tetragonal Mn₂P (#140) by MACE-MPA-0 (machine-learned potential) -> lowest zone-center optical phonon frequency (negative if imaginary) 123.8 cm-1
hexagonal Hg₅Pt (#189) by r2SCAN (remark: doubtful: it relaxed to a cell whose proportions differ from the given one's by over 8%) -> cell volume per atom 21.7 Å^3/atom
orthorhombic NaFr₃BrCl₃ (#38) by DD-r2SCANH -> calculated lowest direct bandgap 6.805 eV, median of the optical transition energies 13.36 eV
monoclinic Pt₂Fe₂V (#12) by PET-OMat-S (machine-learned potential) -> bulk elastic modulus 154 GPa
monoclinic Mg₂Ge₃ZnS₆ (#10), 3 GPa by r2SCAN -> a-axis lattice constant 6.373 angstrom, length of lattice vector b 3.684 angstrom, cell length c 9.023 angstrom, D_calc 4.109 g/cc, mean distance to the closest neighbouring atom 2.591 angstrom, minimum first-shell distance around S 2.581 angstrom
rhombohedral In₃Ag₈Sb (#160) by r2SCAN (remark: doubtful: the k-mesh, or the interpolation on it, may be too coarse) -> a-axis lattice constant 5.549 angstrom, cell length c 27.29 angstrom
orthorhombic YGa₂ScN₄ (#25) by MS2 (remark: doubtful: it includes the strain energy of another functional's geometry) -> heat of formation -0.89 eV per atom
tetragonal WSrO₄ (#141) by SevenNet-0 (machine-learned potential) -> bulk elastic modulus 59 GPa [experiment: WSrO4 (scheelite, I41/a): bulk modulus 63 GPa (powder, ADXRD in diamond-anvil cell)]
orthorhombic Pd₃Rh₃ScY₅ (#44) by HSE06 (remark: doubtful: it includes the strain energy of another functional's geometry) -> heat of formation -1.03 eV per atom
monoclinic Sn₃ZnMg₂O₆ (#8) by HSE06 -> cell volume per atom 16.6 Å^3/atom
orthorhombic Ni₂PdPt₂Co₃ (#47), +1.2% strain applied along the [001] axis by MACE-MPA-0 (machine-learned potential) -> cell volume per atom 12.9 Å^3/atom
trigonal W₂SSe₃ (#156) by rev-vdW-DF2 -> elastic modulus C33 50.62 GPa, elastic modulus C44 17.59 GPa, ν (Hill average) 0.201
orthorhombic CrZrSb (#62) by PBEsol -> maximum spin magnetic moment on a single atom 2.499 μ_B
monoclinic Ag₂Ba₃Sb₄ (#12) by SCAN+rVV10 -> heat of formation -0.83 eV per atom
trigonal Sn₉Si₇ (#156) by GFN1-xTB (tight binding) -> cell volume per atom 28.2 Å^3/atom
tetragonal Zr₂Hf₂O (#123) by BEEF-vdW -> bulk elastic modulus 133 GPa